Measurements on PdS2 (Pbca) find a volume of 18.99 Å³/atom (diffraction). Within r2SCAN+rVV10, orthorhombic PdS2 (Pbca) is found to have a volume per atom of 19.1 Å³/atom. The neutral V$_\text{Bi}$ defect in strontium bismuth aluminum oxide (SrBi$_{2}$Al$_{2}$O$_{7}$) (R32) (supercell of 48 atoms) was studied in r²SCAN, where its calculated highest occupied to lowest unoccupied eigenvalue gap equals 1.019 eV.